DFT results

1. HfTaSiGe (space group Pmn21, #31): r2SCAN (remark: doubtful: it includes the strain energy of another functional's geometry) formation energy -0.29 eV atom⁻¹
2. NbRu (space group P4/mmm), at 12 GPa: PBE volume 15.2 A^3/atom; vs expt.: NbRu (P4/mmm) at ambient pressure: volume 15.88 Å³/atom (diffraction)
3. In2AlAs2Sb (space group P3m1, #156): B3LYP (remark: doubtful: the run may have ended in a false, metastable or unconverged electronic or spin state) theoretical electronic band gap 0.42 eV
4. Th2Ge (space group I4/mcm, #140): PBEsol formation energy -0.60 eV atom⁻¹
5. Lu2GaBiO6 (space group P-6m2, #187): PBEsol (remark: doubtful: it includes the strain energy of another functional's geometry) formation energy -2.56 eV atom⁻¹
6. ZrTiCo2Sb2 (space group P-4m2, #115): PBEsol (remark: doubtful) static dielectric constant ε0 29.7
7. Eu3Ru2Ge3 (space group Cmcm, #63): PBE+U volume 22.8 A^3/atom
8. Pb2HfSnO6 (space group P4/mmm, #123): LDA theoretical minimum direct energy gap 2.447 eV